First-principles data

## V_O3 (threefold site) adjacent to Nb and Sr in HfO2 with Δμ(O) = −3 eV
VASP (HSE06 single points, Freysoldt) results
thermal trap depth of the first electron: 2.42 eV
defect correlation energy U: 0.651 eV
binding energy E_bind: 2.28 eV

## V9Pt (100) (space group #83)
PBE results
surface energy σ: 2.6 J/m²

## 1.1 µm, 1×10¹⁵ cm⁻³ doped AlAs layer
VASP (mBJ) results
V_BR: 55.0 V
electric field F at α_h = 10⁴ cm⁻¹: 0.589 MV/cm

## tetragonal AgI (space group #129)
r2SCAN+rVV10 results
volume per atom: 31 Å3/atom
lab value: AgI (P6mm): volume 34.45 Å³/atom (diffraction)